DFT results

* AsLa2Ni2P (#187): MACE-MPA-0 (machine-learned potential) G_Hill 44.43 GPa, Young's modulus (Voigt–Reuss–Hill average) 115.5 GPa, stiffness matrix element C11 163.5 GPa, stiffness matrix element C12 74.35 GPa, stiffness matrix element C13 58.72 GPa, stiffness matrix element C33 154.3 GPa
* BaBi2O4 (C2/m), +2.4% biaxial strain in the (100) plane, other dimensions held: HSE06+D3(BJ) lowest zone-centre optic mode frequency (negative when imaginary) 40.05 cm⁻¹
* ordered AgGa2.5Al0.5 (#139): hybrid DFT (HSE06) DOS within ~0.2 eV of EF 0.371 states/eV per atom
* Ta3AlC2 (P63/mmc), +1% uniaxial strain along [0001]: DFT (r2SCAN) DOS within ~0.4 eV of EF 0.164 states/eV per atom, strain energy 1.359 meV/atom, uniaxial tensile stress (negative in compression) 3.384 GPa
* AlInLi2Se4 (#82): DFT (r2SCAN) atomic volume 24.7 Å³ per atom
* AuIrSe2 (R-3m): DFT (PBEsol) directional harmonic mean hole mass ⟨1/mh*⟩⁻¹ 0.662 m_e, G_Hill 28.98 GPa, Young's modulus (Voigt–Reuss–Hill average) 79.83 GPa, stiffness matrix element C11 139.1 GPa, stiffness matrix element C12 62.67 GPa
* Pd2YZn (#123): TM formation enthalpy -0.63 eV per atom
* BaCa4Te5 (C2/m), -4.5% biaxial strain in the (001) plane: MACE-MPA-0 (machine-learned potential) atomic volume 33.0 Å³ per atom
* S5Se3Sn3Ti (#160): hybrid DFT (HSE06) calculated lowest direct bandgap 1.022 eV, directional harmonic mean hole mass ⟨1/mh*⟩⁻¹ 0.668 m_e
* HfZrRuZn (I4/mmm), on the lattice of HfNbRuZn: hybrid DFT (HSE06) DOS within ~0.2 eV of EF 0.211 states/eV per atom
* O12Pb5Sn3 (#1), +0.5% isotropic strain within the (001) plane: DD-r2SCANH+SOC calculated lowest direct bandgap 2.091 eV
* BaZn2Al (R-3m): AM05 atomic volume 24.4 Å³ per atom
* CdS3Zn2 (#119), -1.5% isotropic strain within the (001) plane: vdW-DF-cx atomic volume 21.5 Å³ per atom
* LaMnO6Sb (#149): hybrid DFT (HSE06) (remark: without LO-TO splitting) maximum zone-center phonon frequency (no LO-TO splitting) 708 cm⁻¹
* O4PbSi (#65): rMS-RPBEl formation enthalpy -1.33 eV per atom
* AsMg2N3 (#36): DFT-LDA (remark: doubtful: it includes the strain energy of another functional's geometry) formation enthalpy -0.85 eV per atom
* MoS6SnW (#8), +1% [010] uniaxial strain: r2SCAN+D3(BJ) atomic volume 19.8 Å³ per atom
* AsHgLaO (#129): DFT (r2SCAN) calculated lowest direct bandgap 0.410 eV
* BaBiBrO2 (#107): hybrid DFT (HSE06) calculated lowest direct bandgap 3.595 eV
* AgAuPt2 (#10), +1% isotropic strain within the (001) plane: DFT (r2SCAN) lowest zone-centre optic mode frequency (negative when imaginary) 69.24 cm⁻¹
* CSi (#187), +1% [11-20] uniaxial strain: ωB97X calculated band gap 7.12 eV; vs experiment: unstrained CSi (4H, P63mc): band gap = 3.23 eV (indirect)
* GaS (#160), -1.5% isotropic strain within the (0001) plane: r2SCAN+D3(BJ) atomic volume 20.9 Å³ per atom; vs experiment: unstrained GaS (P63/mmc): volume = 21.57 Å³/atom (diffraction)
* Co3Ga (#139): hybrid DFT (HSE06) magnetic moment per atom 1.36 μ_B/atom
* Sc3In3SnGe2Al3 (P-1): DFT (PBEsol) atomic volume 19.5 Å³ per atom